First-principles data

| crystal | symmetry | system | measured | functional | remark | calculated band gap E<sub>g</sub> [eV] |
|---|---|---|---|---|---|---|
| Ca4Al2Si2O11 | C2 | - | - | HSE06 | - | 6.6 |
| Zr<sub>3</sub>GeN | Cmcm | - | - | r2SCAN | - | 0.0 |
| ordered In<sub>0.5</sub>Al<sub>0.5</sub>Te | I4/mcm | - | - | r2SCAN+rVV10 | without spin-orbit coupling | 0.1 |
| La8Si5ON14 | P-1 | - | - | HSE06 | - | 3.4 |
| Cu2CdSiS4 | Pmn21 | - | optical gap 2.52 eV (at an unstated temperature, by diffuse reflectance spectroscopy) | HSE06 | - | 2.4 |
| Pb15BiTe16 | Im-3m | - | - | HSEsol | - | 0.0 |
| Ba<sub>2</sub>Ca<sub>2</sub>Al<sub>15</sub> | R-3m | - | - | r2SCAN | - | 0.0 |
| LaPa15N16 | Im-3m | - | - | r2SCAN | - | 0.0 |
| BaSrMgTeO<sub>6</sub> | F-43m | - | - | an optimally tuned hybrid with spin-orbit coupling | - | 5.3 |
| Lu31BiO32(O2)16 | Cm | - | - | HSE06 | - | 5.1 |
| Be<sub>2</sub>GeSiN<sub>4</sub> | Pmn2<sub>1</sub> | start: r²SCAN | - | GW (G0W0@r2SCAN) | - | 6.5 |
| CuScS<sub>2</sub> | Pnma | - | CuScS2 (P3m1): band gap 1.8 eV (optical absorption) | DD-r2SCANH with spin-orbit coupling | - | 2.1 |
| ordered SrSe<sub>0.5</sub>S<sub>0.5</sub> | R-3m | - | - | HSE06 | - | 3.2 |
| LiCu<sub>2</sub>Zn<sub>2</sub> | Cmcm | - | - | r2SCAN | - | 0.0 |
| CaGeSe2 | P4/mmm | no spin | - | r2SCAN+rVV10 | - | 0.5 |
| Li<sub>3</sub>Fe<sub>2</sub>CrO<sub>6</sub> | C2/m | - | - | HSE06 | - | 2.6 |